Simulation summary

PdPtNi2 (space group No. 166) was studied in PET-OMat-S (machine-learned potential), where its volume equals 13.4 Å³ per atom.
InScAl2N4 (space group No. 156) was studied in DFT (LDA), where its calculated band gap equals 1.61 eV.
Ga5AlN6 (space group P3m1) (+2.4% biaxial strain in the (0001) plane) was studied in HSE06@PBE, where its calculated smallest direct gap equals 3.157 eV.
An isolated sheet of NbWTe4 (ε = +3% along the shortest lattice translation, zero transverse strain) was studied in DFT (LDA), where its work function equals 5.26 eV.
Within PET-OMat-S (machine-learned potential), ordered Ge0.5Si2.5N4 (space group No. 166) is found to have a volume of 8.7 Å³ per atom.
Within PBEsol+U, MgGdGa (space group No. 189) is found to have a net moment of 2.36 μB per atom.
Experimentally, unstrained Li4GeO4 (Cmcm) has a volume of 9.60 Å³/atom (diffraction). Within DFT-PBEsol, lithium orthogermanate (Li4GeO4) (space group No. 2) ((001) in-plane biaxial strain of +2%) is found to have a volume of 10.1 Å³ per atom.
Ag5CuSn2 (space group Pmm2) was studied in PW91, where its volume equals 18.8 Å³ per atom.